DFT results

With r2SCAN, we obtain for tetragonal Pt<sub>3</sub>Cr (space group I4/mmm, #139) an average volume per atom of 14.9 Å³/atom. As measured, Pt3Cr (Pm-3m) has a volume of 14.52 Å³/atom (diffraction).
Calculations on Al6N5As (space group R3) with DD-RSH-CAM yield a calculated electronic band gap of 3.50 eV.